Computed values

With r²SCAN, we obtain for alpha-tin a ν_VRH of 0.255, a longitudinal wave velocity of the polycrystalline aggregate of 3.706 km s⁻¹, a polycrystalline transverse sound velocity of 2.125 km s⁻¹ and a Debye temperature from elastic constants of 214.1 K. Experiment gives Sn (Fd-3m) a Debye temperature of 210 K (gray, calorimetric, low-temperature limit). Experiment gives Sn (I41/amd) a Poisson's ratio of 0.33 (293 K, annealed), a longitudinal speed of sound of 3.3 km/s (293 K) and a transverse speed of sound of 1.67 km/s (polycrystal, 295 K).
With PBE, we obtain for Ag in Fm-3m a ν_VRH of 0.361, a longitudinal wave velocity of the polycrystalline aggregate of 3.577 km s⁻¹, a polycrystalline transverse sound velocity of 1.668 km s⁻¹ and a Debye temperature from elastic constants of 214.1 K. When Ag (Fm-3m) is measured, the Poisson's ratio is 0.37 (fcc, annealed), the longitudinal speed of sound is 3700 m/s (298 K, approximate typical value), the transverse speed of sound is 1.61 km/s (isotropic) and the Debye temperature is 220 K (approximate, rounded value).
Calculations on Cd1 Cl8 Li6 in #225 with SevenNet-0+D3(BJ) (machine-learned potential) yield a ν_VRH of 0.265, a longitudinal wave velocity of the polycrystalline aggregate of 5.070 km s⁻¹, a polycrystalline transverse sound velocity of 2.867 km s⁻¹ and a Debye temperature from elastic constants of 364.1 K.
With MACE-MPA-0 (machine-learned potential), we obtain for Sr2PbHfO6 in Fm-3m a ν_VRH of 0.279, a longitudinal wave velocity of the polycrystalline aggregate of 5.754 km s⁻¹, a polycrystalline transverse sound velocity of 3.187 km s⁻¹ and a Debye temperature from elastic constants of 429.9 K.
Calculations on Co3 Mn1 in #221 with PBEsol yield a ν_VRH of 0.155, a longitudinal wave velocity of the polycrystalline aggregate of 6.592 km s⁻¹, a polycrystalline transverse sound velocity of 4.211 km s⁻¹ and a Debye temperature from elastic constants of 636.0 K.
Calculations on face-centered cubic scandium with PBEsol yield a ν_VRH of 0.301, a longitudinal wave velocity of the polycrystalline aggregate of 5.247 km s⁻¹, a polycrystalline transverse sound velocity of 2.798 km s⁻¹ and a Debye temperature from elastic constants of 324.9 K. Experimentally, Sc (P63/mmc) has a Poisson's ratio of 0.269, a longitudinal speed of sound of 5.57 km/s and a transverse speed of sound of 3.07 km/s (polycrystal, transducer transit time). Experimentally, Sc (phase not stated) has a Debye temperature of 360 K (low temperature limit).
With SevenNet-l3i5 (machine-learned potential), we obtain for MgAl2Se4 in Fd-3m a ν_VRH of 0.331, a longitudinal wave velocity of the polycrystalline aggregate of 4.875 km s⁻¹, a polycrystalline transverse sound velocity of 2.450 km s⁻¹ and a Debye temperature from elastic constants of 288.8 K.
With PET-OMat-S (machine-learned potential), we obtain for palladium aluminate (PdAl2O4) in #227 a ν_VRH of 0.374.
With PBEsol, we obtain for Cr3Si-type Mo3Al a ν_VRH of 0.270, a longitudinal wave velocity of the polycrystalline aggregate of 6.876 km s⁻¹, a polycrystalline transverse sound velocity of 3.857 km s⁻¹ and a Debye temperature from elastic constants of 519.3 K.
Calculations on B2 thorium monophosphide with r²SCAN yield a ν_VRH of 0.338, a longitudinal wave velocity of the polycrystalline aggregate of 4.095 km s⁻¹, a polycrystalline transverse sound velocity of 2.025 km s⁻¹ and a Debye temperature from elastic constants of 239.6 K.
Calculations on indium phosphide (InP) with r²SCAN (remark: doubtful) yield a ν_VRH of 0.285, a polycrystalline transverse sound velocity of 2.704 km s⁻¹ and a Debye temperature from elastic constants of 303.9 K. In the lab, it shows a Poisson's ratio of 0.292 (isotropic average of measured elastic constants), a transverse speed of sound of 3.1 km/s and a Debye temperature of 321 K (zincblende, 300 K).
With MACE-MPA-0 (machine-learned potential), we obtain for Mg2PbO4 in Fd-3m a ν_VRH of 0.311, a longitudinal wave velocity of the polycrystalline aggregate of 5.673 km s⁻¹, a polycrystalline transverse sound velocity of 2.972 km s⁻¹ and a Debye temperature from elastic constants of 427.4 K.